In experiments on LiCl (Fm-3m), the formation enthalpy is -2.1 eV/atom (298 K). lithium chloride (I4/mmm) was studied in r²SCAN+D3(BJ), where its formation energy equals -2.07 eV/atom.
InAgRbCsF₆ (F-43m) was studied in GGA-PBEsol, where its CBM effective mass equals 0.44 mₑ.
In experiments on SiO2 (P41212), the volume is 14.11 Å³/atom (10 K, diffraction). alpha-cristobalite SiO2 (P41212) was studied in optB88-vdW, where its volume equals 13.6 Å³ per atom.
Within GGA-PBEsol, 1:2 ordered perovskite barium calcium tantalate (remark: doubtful) is found to have a hole conductivity effective mass (directional harmonic mean) of 1.339 mₑ.
Within PET-OMAD-S (machine-learned potential), AlPtTa₃Nb₃ (R3) (+2.25% biaxial strain in the (0001) plane) is found to have a strain-induced change in total energy of 12.45 meV per atom and an avg. in-plane stress (+ = tension) of 5.180 GPa.
ordered In₀.₂Sc₀.₈N (R-3m) was studied in PET-OMAD-S (machine-learned potential), where its G_Hill equals 129.5 GPa, its Hill-averaged Young's modulus equals 318.6 GPa, its elastic stiffness constant C11 equals 395.7 GPa, its elastic stiffness constant C12 equals 106.0 GPa, its elastic stiffness constant C13 equals 97.73 GPa and its elastic stiffness constant C33 equals 378.8 GPa.
PbGe (R-3m) was studied in r²SCAN, where its density of electronic states g(E) within roughly 0.2 eV on either side of the Fermi level equals 0.437 states/eV per atom and its average vF equals 10.14 10⁵ m/s.
Within GGA-PBE, Ga₅CoY (P4/mmm) (+3% biaxial strain in the (001) plane) is found to have a volume of 18.2 Å³ per atom.